Calculated properties

DFT (PBEsol) predicts that Hf2InC (space group R3m) has a resistivity from phonons at 300 K (in the basal plane) of 8.673 μΩ cm, a resistivity from phonons at 300 K (along c) of 74.07 μΩ cm, an electron-phonon coupling constant λ of 0.151 and an electrons' mean free path at 300 K of 19.00 nm. As measured, Hf2InC (211 MAX phase, P63/mmc) has a resistivity of 55 μΩ cm (300 K).
DFT (PBEsol) predicts that MoCu4 (space group I4/mmm) has a resistivity from phonons at 300 K (in the basal plane) of 6.101 μΩ cm, a resistivity from phonons at 300 K (along c) of 15.21 μΩ cm, an electron-phonon coupling constant λ of 0.314 and an electrons' mean free path at 300 K of 15.42 nm.
DFT (PBEsol) predicts that Al4N3P (space group P3m1) (remark: doubtful) has a resistivity from phonons at 300 K (in the basal plane) of 43.42 μΩ cm, a resistivity from phonons at 300 K (along c) of 67.99 μΩ cm, an electron-phonon coupling constant λ of 0.161 and an electrons' mean free path at 300 K of 23.43 nm.
r2SCAN meta-GGA gives RuCu2Al3 (space group P-3m1) a resistivity from phonons at 300 K (in the basal plane) of 10.06 μΩ cm, a resistivity from phonons at 300 K (along c) of 12.11 μΩ cm, an electron-phonon coupling constant λ of 0.246 and an electrons' mean free path at 300 K of 13.75 nm.
r2SCAN meta-GGA predicts that Y3AuZn2 (space group P-3m1) has a resistivity from phonons at 300 K (in the basal plane) of 46.48 μΩ cm, a resistivity from phonons at 300 K (along c) of 67.93 μΩ cm, an electron-phonon coupling constant λ of 0.589 and an electrons' mean free path at 300 K of 3.275 nm.
DFT (PBEsol) predicts that Sc6Ga2N (space group Fm-3m, #225) (+0.5% biaxial strain in the (001) plane) has a resistivity from phonons at 300 K (in the basal plane) of 51.71 μΩ cm, a resistivity from phonons at 300 K (along c) of 51.78 μΩ cm, an electron-phonon coupling constant λ of 0.281 and an electrons' mean free path at 300 K of 4.749 nm.
r2SCAN meta-GGA predicts that LaNi2Ga (space group R-3m, #166) has a resistivity from phonons at 300 K (in the basal plane) of 19.81 μΩ cm, a resistivity from phonons at 300 K (along c) of 47.61 μΩ cm, an electron-phonon coupling constant λ of 0.529 and an electrons' mean free path at 300 K of 4.754 nm.
r2SCAN meta-GGA predicts that Hf3ZrN4 (space group P4/mmm, #123) has a resistivity from phonons at 300 K (in the basal plane) of 15.73 μΩ cm, a resistivity from phonons at 300 K (along c) of 18.71 μΩ cm, an electron-phonon coupling constant λ of 0.919 and an electrons' mean free path at 300 K of 4.341 nm.
DFT (PBEsol) gives TiTa2 (space group I4/mmm, #139) (on the lattice of TiV2) (remark: doubtful) a resistivity from phonons at 300 K (in the basal plane) of 27.72 μΩ cm, a resistivity from phonons at 300 K (along c) of 39.63 μΩ cm, an electron-phonon coupling constant λ of 2.057 and an electrons' mean free path at 300 K of 1.405 nm.
r2SCAN meta-GGA gives ReB3 (space group R-3m) a resistivity from phonons at 300 K (in the basal plane) of 72.34 μΩ cm, a resistivity from phonons at 300 K (along c) of 40.30 μΩ cm, an electron-phonon coupling constant λ of 1.141 and an electrons' mean free path at 300 K of 2.278 nm.
r2SCAN meta-GGA gives WMo2 (space group P4/nmm) (on the lattice of TaMo2) a resistivity from phonons at 300 K (in the basal plane) of 7.140 μΩ cm, a resistivity from phonons at 300 K (along c) of 7.619 μΩ cm, an electron-phonon coupling constant λ of 0.389 and an electrons' mean free path at 300 K of 11.95 nm.
DFT (PBEsol) gives Sr2CuGa3 (space group P-6m2, #187) a resistivity from phonons at 300 K (in the basal plane) of 34.79 μΩ cm, a resistivity from phonons at 300 K (along c) of 48.07 μΩ cm, an electron-phonon coupling constant λ of 0.644 and an electrons' mean free path at 300 K of 3.583 nm.
DFT (PBEsol) gives Ti3C2Ge (space group P6_3/mmc, #194) (-1.6% biaxial strain in the (0001) plane) a resistivity from phonons at 300 K (in the basal plane) of 13.68 μΩ cm, a resistivity from phonons at 300 K (along c) of 19.28 μΩ cm, an electron-phonon coupling constant λ of 0.245 and an electrons' mean free path at 300 K of 11.36 nm. When unstrained Ti3C2Ge (MAX phase, P63/mmc) is measured, the resistivity is 28 μΩ cm (300 K, residual resistivity ratio 5.6). When unstrained Ti3C2Ge (P63/mmc) is measured, the resistivity is 26 μΩ cm (295 K).
DFT (PBEsol) gives molybdenum monoarsenide (space group P-6m2, #187) (-1% uniaxial strain along [0001]) a resistivity from phonons at 300 K (in the basal plane) of 14.74 μΩ cm, a resistivity from phonons at 300 K (along c) of 10.86 μΩ cm, an electron-phonon coupling constant λ of 0.253 and an electrons' mean free path at 300 K of 9.499 nm.
DFT (PBEsol) predicts that Ti3In (space group I4/mmm, #139) has a resistivity from phonons at 300 K (in the basal plane) of 29.83 μΩ cm, a resistivity from phonons at 300 K (along c) of 105.2 μΩ cm, an electron-phonon coupling constant λ of 0.328 and an electrons' mean free path at 300 K of 4.028 nm.
r2SCAN meta-GGA gives cobalt monoboride (space group P6_3/mmc, #194) a resistivity from phonons at 300 K (in the basal plane) of 8.183 μΩ cm, a resistivity from phonons at 300 K (along c) of 4.464 μΩ cm, an electron-phonon coupling constant λ of 0.116 and an electrons' mean free path at 300 K of 24.75 nm. When CoB (Pnma) is measured, the resistivity is 76 μΩ cm (298 K).
DFT (PBEsol) gives NbPtGe (space group P6_3mc, #186) (remark: doubtful) a resistivity from phonons at 300 K (in the basal plane) of 142.3 μΩ cm, a resistivity from phonons at 300 K (along c) of 128.0 μΩ cm, an electron-phonon coupling constant λ of 1.516 and an electrons' mean free path at 300 K of 1.262 nm. Experiment gives NbPtGe (Pnma) a resistivity of 195 μΩ cm (polycrystal, 300 K, four-probe).
r2SCAN meta-GGA gives Zr6N (space group P-31m, #162) a resistivity from phonons at 300 K (in the basal plane) of 100.1 μΩ cm, a resistivity from phonons at 300 K (along c) of 80.03 μΩ cm, an electron-phonon coupling constant λ of 0.609 and an electrons' mean free path at 300 K of 3.448 nm.
r2SCAN meta-GGA predicts that Sc2SnC (space group R-3m) has a resistivity from phonons at 300 K (in the basal plane) of 22.69 μΩ cm, a resistivity from phonons at 300 K (along c) of 109.9 μΩ cm, an electron-phonon coupling constant λ of 0.408 and an electrons' mean free path at 300 K of 6.175 nm.
r2SCAN meta-GGA predicts that Ta4C2PS (space group P-6m2, #187) (on the lattice of V4C2PS) has a resistivity from phonons at 300 K (in the basal plane) of 17.30 μΩ cm, a resistivity from phonons at 300 K (along c) of 20.08 μΩ cm, an electron-phonon coupling constant λ of 0.767 and an electrons' mean free path at 300 K of 5.992 nm.
DFT (PBEsol) predicts that LaAuGa3 (space group I4mm, #107) (on the lattice of LaNiGa3) has a resistivity from phonons at 300 K (in the basal plane) of 15.40 μΩ cm, a resistivity from phonons at 300 K (along c) of 16.78 μΩ cm, an electron-phonon coupling constant λ of 0.275 and an electrons' mean free path at 300 K of 13.80 nm.
r2SCAN meta-GGA gives ZrHf2Ru (space group P4mm, #99) a resistivity from phonons at 300 K (in the basal plane) of 32.83 μΩ cm, a resistivity from phonons at 300 K (along c) of 61.72 μΩ cm, an electron-phonon coupling constant λ of 0.793 and an electrons' mean free path at 300 K of 3.225 nm.
DFT (PBEsol) gives V2CuCS2 (space group P3m1, #156) (remark: doubtful) a resistivity from phonons at 300 K (in the basal plane) of 82.35 μΩ cm, a resistivity from phonons at 300 K (along c) of 276.6 μΩ cm, an electron-phonon coupling constant λ of 0.924 and an electrons' mean free path at 300 K of 1.528 nm.
r2SCAN meta-GGA predicts that BaAu2P4 (space group I4/mmm, #139) has a resistivity from phonons at 300 K (in the basal plane) of 199.4 μΩ cm, a resistivity from phonons at 300 K (along c) of 76.72 μΩ cm, an electron-phonon coupling constant λ of 1.023 and an electrons' mean free path at 300 K of 4.053 nm.
r2SCAN meta-GGA gives Zr2CuSb3 (space group P-4m2, #115) a resistivity from phonons at 300 K (in the basal plane) of 29.35 μΩ cm, a resistivity from phonons at 300 K (along c) of 144.7 μΩ cm, an electron-phonon coupling constant λ of 0.375 and an electrons' mean free path at 300 K of 5.913 nm.
r2SCAN meta-GGA gives Ca4GeAs (space group P4/mmm) (on the lattice of Ca4SnAs) a resistivity from phonons at 300 K (in the basal plane) of 91.94 μΩ cm, a resistivity from phonons at 300 K (along c) of 84.70 μΩ cm, an electron-phonon coupling constant λ of 0.457 and an electrons' mean free path at 300 K of 3.719 nm.
r2SCAN meta-GGA gives Ti2TaAlC2 (space group P6_3mc, #186) a resistivity from phonons at 300 K (in the basal plane) of 25.68 μΩ cm, a resistivity from phonons at 300 K (along c) of 45.70 μΩ cm, an electron-phonon coupling constant λ of 0.272 and an electrons' mean free path at 300 K of 7.892 nm.
r2SCAN meta-GGA gives Nb6CN5 (space group P-6m2, #187) a resistivity from phonons at 300 K (in the basal plane) of 18.95 μΩ cm, a resistivity from phonons at 300 K (along c) of 65.81 μΩ cm, an electron-phonon coupling constant λ of 0.205 and an electrons' mean free path at 300 K of 11.10 nm.
r2SCAN meta-GGA predicts that Sc2GeS (space group R-3m, #166) has a resistivity from phonons at 300 K (in the basal plane) of 24.44 μΩ cm, a resistivity from phonons at 300 K (along c) of 29.72 μΩ cm, an electron-phonon coupling constant λ of 0.173 and an electrons' mean free path at 300 K of 14.01 nm.
r2SCAN meta-GGA gives Y2CuGa (space group P4/mmm, #123) a resistivity from phonons at 300 K (in the basal plane) of 41.72 μΩ cm, a resistivity from phonons at 300 K (along c) of 38.19 μΩ cm, an electron-phonon coupling constant λ of 0.473 and an electrons' mean free path at 300 K of 4.184 nm.
r2SCAN meta-GGA predicts that Rh2ZnGe (space group P4/mmm, #123) has a resistivity from phonons at 300 K (in the basal plane) of 16.42 μΩ cm, a resistivity from phonons at 300 K (along c) of 22.60 μΩ cm, an electron-phonon coupling constant λ of 0.350 and an electrons' mean free path at 300 K of 10.27 nm.
r2SCAN meta-GGA gives Cu2AgSn2 (space group P-3m1) a resistivity from phonons at 300 K (in the basal plane) of 16.26 μΩ cm, a resistivity from phonons at 300 K (along c) of 10.38 μΩ cm, an electron-phonon coupling constant λ of 0.622 and an electrons' mean free path at 300 K of 7.785 nm.